First-principles data

formula & symmetry & system & method & remark & result & observed \\
\hline
Co$_2$PtNiAl$_4$ & R$\bar{3}$m, #166 & neutral Co-site vacancy, 32-atom supercell, referenced to the pure elements & DFT-HSE06 & doubtful: it includes the strain energy of another functional's geometry & ΔE$_f$ 1.10 eV & - \\
Sc$_3$Hf$_2$NbN$_6$ & C2/m, #12 & (010) face, film thickness 4.7 Å & DFT-r2SCAN & - & avg. NN distance r$_{NN}$ 2.164 Å; z$_{max}$ − z$_{min}$ of the slab's atomic positions 3.022 Å; min. internuclear distance 2.133 Å & - \\
chalcopyrite silver gallium selenide & - & - & DFT-r2SCAN & - & unit cell dimension a 6.015 Å; length of lattice vector c 11.00 Å & a = 5.988, c = 10.88 Å \\
HfRhAs & Pnma & P substituting for As, 1 in 8 & DFT-r2SCAN & - & energy of substitution -0.76 eV & - \\
HfSnS$_2$ & R$\bar{3}$m, #166 & (10$\bar{1}$0) face, film thickness 10.0 Å & DFT-r2SCAN & - & specific surface energy 0.91 J m-2 & - \\
Zr$_4$CuC$_2$N & R$\bar{3}$m, #166 & - & DFT-HSE06 & - & D(E) averaged from about 0.4 eV below to about 0.4 eV above E$_F$ 0.390 states/eV per atom & - \\
LiZrPdAl & F$\bar{4}$3m, #216 & - & r²SCANh & - & theoretical largest gap near E$_F$ 1.326 eV; theoretical ε(lowest unoccupied) − ε(highest occupied) 1.326 eV & - \\
BaI$_2$ (barium iodide) & P31m, #157 & - & DFT-PBEsol & - & theoretical largest gap near E$_F$ 2.816 eV; theoretical ε(lowest unoccupied) − ε(highest occupied) 2.816 eV & - \\
Ti$_3$C$_2$O & C2/m, #12 & vanadium-for-Ti substitution (site 1 of 2), 1 of 18 replaced & r²SCAN+SOC & doubtful: it includes the strain energy of another functional's geometry & energy of substitution 1.20 eV & - \\
La9In3O2 & P-3m1 & neutral In interstitial, 28-atom cell, from the pure elements & SevenNet-0 (machine-learned potential) & - & ΔE$_f$ 0.86 eV & - \\
Co$_3$Pt$_4$Ni & I4/mmm, #139 & (100) face, film thickness 7.5 Å & DFT-HSE06 & - & net spin moment 1.23 μB per atom & - \\
WPd$_6$Zn & P4/mmm, #123 & - & DFT-HSE06 & - & D(E) averaged from about 0.4 eV below to about 0.4 eV above E$_F$ 0.273 states/eV per atom & - \\
AcOBr (actinium oxybromide) & P4/nmm, #129 & neutral native Ac interstitial, 24-atom supercell, referenced to the pure elements & DFT-PBEsol & - & ΔE$_f$ 7.80 eV & - \\
perovskite lanthanum yttrium oxide & - & - & DFT-PBEsol & - & average electron effective mass 2.02 m0 & - \\
tetragonal zircon BiVO4 & I41/amd & - & WC & - & theoretical largest gap near E$_F$ 2.620 eV; theoretical ε(lowest unoccupied) − ε(highest occupied) 2.620 eV & - \\
PbVO$_3$Cl & Pnma, #62 & neutral native Pb interstitial, supercell of 48 atoms & DFT-HSE06 & - & theoretical ε(lowest unoccupied) − ε(highest occupied) 2.361 eV; net spin magnetization integrated over the cell 2 μB; largest local magnetic moment (spin contribution) 0.774 μB & - \\
Mg$_5$In$_2$Ga & C2/m, #12 & - & DFT-r2SCAN & - & D(E) averaged from about 0.4 eV below to about 0.4 eV above E$_F$ 0.343 states/eV per atom & - \\
Ru$_2$Si & Pnma, #62 & Cd-for-Ru substitution (site 2 of 2), 1 of 16 replaced & DFT-r2SCAN & - & D(E) averaged from about 0.4 eV below to about 0.4 eV above E$_F$ 0.712 states/eV per atom & - \\
ordered In$_{0.5}$Ga$_{0.5}$P & P$\bar{4}$m2, #115 & Te-for-P substitution (next to 4 In), 1 of 12 replaced & OFR2 & doubtful: it includes the strain energy of another functional's geometry & energy of substitution 1.22 eV & - \\
Pt$_5$AuZn$_2$ & Pbam, #55 & neutral Zn-on-Pt antisite (site 3 of 3), 32-atom supercell, referenced to the pure elements & DFT-r2SCAN & - & ΔE$_f$ -0.77 eV & - \\
BaRu2BP & I4mm & neutral Ru-on-P antisite, 25-atom cell, from the pure elements & DFT-PBEsol & - & ΔE$_f$ 5.50 eV & - \\
cinnabar-type HgSe & P3221 & - & r²SCAN50 & - & theoretical largest gap near E$_F$ 3.618 eV; theoretical ε(lowest unoccupied) − ε(highest occupied) 3.618 eV & HgSe (F-43m): band gap 0.0 eV (zero-gap material) \\
Sr$_3$TaNbO$_8$ & R3m, #160 & - & DFT-HSE06 & - & median energy of optical transitions 10.64 eV & - \\
YSeF (yttrium fluoroselenide) & P6$_3$/mmc, #194 & (10$\bar{1}$0) face, film thickness 3.5 Å & DFT-r2SCAN & - & theoretical band-gap energy 2.54 eV & - \\